DFT results

Crystal; Space group; System; Theory; Computed band gap [eV]; experimental value
ordered Mg0.5Zn0.5O (11-20) surface; P3m1; t_film = 9.8 Å; optB86b-vdW; 2.12; Mg0.5Zn0.5O (alloy): band gap 4.5 eV (film)
BiGaO3; R3c; -; PBE+D3(BJ); 3.08; -
cubic Ag2O (1 1 1) surface; -; t_film = 8.3 Å; LAK; 0.74; bulk Ag2O (Pn-3m): band gap 1.4 eV
zinc-blende ZnS; F-43m; (110) surface, 7.6 Å film; DFT (LDA); 2.41; bulk ZnS (F-43m): band gap 3.7 eV (295 K, optical transmission)
Ca2AsH; P4/mmm; -; DFT-PBEsol; 0.00; -
beta-Si3N4 (0001) surface; P6_3/m; t_film = 7.3 Å; DFT-PBE; 1.95; bulk Si3N4 (amorphous): band gap 5.0 eV (stoichiometric)
BaSi2; -; film with its surfaces parallel to the (11-20) planes, thickness of about 10 Å, with substitution of the outermost Ba by Sc; DFT (LDA); 0.00; -
ordered CdTe0.5Se0.5; P-4m2; -; DFT-PBE; 0.40; -